r2SCAN gives rock-salt NbC [Fm-3m] an electronic DOS in a window of about ±0.2 eV centered on the Fermi energy of 0.353 states/eV per atom and an avg. Fermi velocity vF of 8.442 10⁵ m/s.

PBE+D3(BJ) predicts that rhombohedral InSe (at 3 GPa) (remark: without LO-TO splitting) has an ω_max(Γ) of 236 cm-1. Experiment gives InSe (gamma (layered), R3m) at ambient pressure a highest zone-centre phonon of 227 cm⁻¹ (Raman).

PET-OMat-S (machine-learned potential) predicts that chalcopyrite ZnSnAs2 [I-42d] has a lowest Γ-point phonon frequency excluding acoustic modes (imaginary reported as negative) of 56.66 cm-1.

PET-OMat-S (machine-learned potential) gives Te2P2O9 [Cc] (+0.5% uniaxial strain along [100]) an atomic volume of 14 Å3/atom. In the lab, unstrained Te2P2O9 (Cc) shows a volume of 13.21 Å³/atom (298 K, diffraction).

AM05 predicts that WAl [Cmmm] (on the lattice of NbAl) has a calculated band gap of 0.0 eV.

r2SCAN gives α-cristobalite SiO2 [P4_12_12] a compression modulus of 15 GPa. Measurements on it find a bulk modulus of 16.4 GPa (α-cristobalite, 298 K, adiabatic).

r2SCAN predicts that YLuSi2O7 [C2] has a hole eff. mass (directional harmonic avg.) of 2.555 m₀.

rev-vdW-DF2 predicts that HfZrTi4N6 [C2] has an electronic DOS in a window of about ±0.4 eV centered on the Fermi energy of 0.410 states/eV per atom.

MACE-MPA-0 (machine-learned potential) gives In2GaAlO6 [R3] (+1.5% biaxial strain in the (11-20) plane, other dimensions held) a ΔE vs. the undeformed cell of 6.024 meV atom⁻¹ and a mean in-plane stress (negative in compression) of 5.558 GPa.

PBE predicts that Ag5CuGaSn [Pmm2] (at 5 GPa) has a d_max from Ag to its first coordination shell of 3.079 Å and a volumetric change of -4.966 %.

MACE-MPA-0 (machine-learned potential) predicts that Y3Sc2GaN6 [P3m1] (-0.8% biaxial strain in the (11-20) plane) has an atomic volume of 13 Å3/atom.

LDA gives GaAl2N2As [I-4m2] a formation energy from the elements of -0.7 eV/atom.

PBE predicts that Cu2In2Bi [P3m1] has a crystallographic density Dx of 8.510 g/cm^3, a mean nearest-neighbour distance of 2.774 Å, a cell length a of 4.517 Å, a c lattice constant of 12.49 Å and a mean distance between the Cu site and its first-shell neighbors of 2.901 Å.

PBE gives SrBiFeMnO6 [R3] (-4.5% uniaxial strain along [0001], other dimensions held) a magnetic moment of 0.8 μB per atom.

PET-OMAD-S (machine-learned potential) gives CsW2Se6 [Fd-3m] an atomic volume of 31 Å3/atom.

LDA gives YF3 [P-3m1] (at 12 GPa) a lowest Γ-point phonon frequency excluding acoustic modes (imaginary reported as negative) of 135.6 cm-1.

MACE-MPA-0 (machine-learned potential) predicts that CuPt-ordered InGaAs2 [R3m] has an atomic volume of 27 Å3/atom.

SevenNet-0 (machine-learned potential) predicts that Hf2TiGeO8 [Cm] has a formation energy from the elements of -2.9 eV/atom.

r2SCAN predicts that CsSnClIBr [P4/mmm] (+2.4% uniaxial strain along [100]) (remark: doubtful) has a ΔE vs. the undeformed cell of 2.868 meV atom⁻¹.

PBE gives TiSiC2 [R3m] (+1.6% uniaxial strain along [0001]) (remark: doubtful) a hole eff. mass (directional harmonic avg.) of 1.461 m₀.

PBE gives Al4PAs3 [Amm2] (-1.6% biaxial strain in the (001) plane) a ΔE vs. the undeformed cell of 4.324 meV atom⁻¹ and a mean in-plane stress (negative in compression) of -1.891 GPa.

SevenNet-l3i5+D3(BJ) (machine-learned potential) predicts that H4MgZnO4 [C2/m] has a lowest Γ-point phonon frequency excluding acoustic modes (imaginary reported as negative) of 133.8 cm-1.

GW (G0W0@PBE) gives LiF2H [R-3m] a calculated band gap of 12.4 eV.

PW91 predicts that tetragonal perovskite PbTiO3 (-1% biaxial strain in the (110) plane) has a calculated minimum direct band gap of 2.140 eV.